{"compound": "NbVN2", "space_group": "P-6", "method": "PBEsol", "ρ [g/cm^3]": 6.927, "mean distance to the closest neighbouring atom [angstrom]": 1.967, "cell parameter a [angstrom]": 5.037, "unit cell dimension c [angstrom]": 5.624, "mean Nb–neighbor distance (6 nearest neighbors) [angstrom]": 2.131}
{"compound": "TiZr₃N₂", "space_group": "Amm2", "method": "PBE", "cell parameter a [angstrom]": 3.241, "unit-cell edge length b [angstrom]": 7.678, "unit cell dimension c [angstrom]": 7.350, "ρ [g/cm^3]": 6.347, "mean distance to the closest neighbouring atom [angstrom]": 2.190, "shortest nearest-neighbor distance [angstrom]": 2.110}
{"compound": "AuCrO2", "space_group": "R-3m", "system": "Zn substituting for Au, 25% Zn", "method": "WC", "remark": "doubtful: the moment doesn't fit the electron count, so bands are partly filled on this k-mesh", "net spin magnetic moment per cell [μ_B]": 11.47, "maximum site-projected spin moment [μ_B]": 2.794}
{"compound": "Ga₂SeS", "space_group": "P3̄m1", "system": "sheet, 4-layer stack", "method": "PBE+D3(BJ)", "cleavage energy Ecl [J m⁻²]": 0.3}
{"compound": "Sn₂HfS₅Se", "space_group": "Cm", "system": "sheet, 1-layer-thick film", "method": "vdW-DF-cx", "theoretical VBM–CBM gap [eV]": 0.7}
{"compound": "2H-tantalum disulphide", "system": "sheet, 4-layer stack", "method": "PBE+D3(BJ)", "E_vac − EF [eV]": 5.9, "lab value": "TaS2 (P63/mmc): work function 5.6 eV"}
{"compound": "GdYGe2", "space_group": "Amm2", "method": "PBEsol", "cell parameter a [angstrom]": 3.920, "unit-cell edge length b [angstrom]": 4.274, "unit cell dimension c [angstrom]": 10.66, "ρ [g/cm^3]": 7.277, "mean distance to the closest neighbouring atom [angstrom]": 2.803, "shortest nearest-neighbor distance [angstrom]": 2.650}
{"compound": "indium monophosphide (InP)", "system": "(110) film, approximately 10 Å thick, with As on the outermost P sites", "method": "PBE+D4", "theoretical VBM–CBM gap [eV]": 0.9}
{"compound": "(100) B31 nickel monosilicide surface", "system": "t_film = 7.8 Å", "method": "PBEsol", "electronic density of states near the Fermi level (within about 0.2 eV) [states/eV per atom]": 0.563}
{"compound": "RuCu2Al6", "space_group": "P-3m1", "system": "neutral Al-on-Cu antisite, 36-atom cell, from the pure elements", "method": "SCAN", "remark": "doubtful: it includes the strain energy of another functional's geometry", "ΔEf [eV]": 1.0}
{"compound": "Sc₃Y₂N₅", "space_group": "Immm", "system": "C_N defect (next to 4 Sc and 2 Y), on 1 of 15 sublattice sites", "method": "SevenNet-0 (machine-learned potential)", "substitutional energy [eV]": 3.2}
{"compound": "(100) Zn₂MgTe₃ surface", "space_group": "Imm2", "system": "t_film = 10.9 Å", "method": "r2SCAN", "ionization energy [eV]": 5.6}
{"compound": "NbTaBi₂O₈", "space_group": "Pm", "method": "PBEsol", "mean Ta–neighbor distance (6 nearest neighbors) [angstrom]": 2.019, "mean Nb–neighbor distance (6 nearest neighbors) [angstrom]": 2.019}
{"compound": "metallic silver (Ag)", "system": "(001) facet, t_film = 16.2 Å", "method": "EAM (force field)", "γ_surf [J m⁻²]": 0.7, "lab value": "Ag (Fm-3m): mean surface energy 1.14 J/m² (crystal-vapor)"}
{"compound": "Bi₄Sb₄Te₃Se₃", "space_group": "Cm", "method": "PET-OMAD-S+D3(BJ) (machine-learned potential)", "E_form [eV atom⁻¹]": -0.2}
{"compound": "AgRbO", "space_group": "I4/mmm", "system": "Co_Ag defect, on 1 of 12 sublattice sites", "method": "LDA", "remark": "doubtful", "net spin magnetic moment per cell [μ_B]": 2}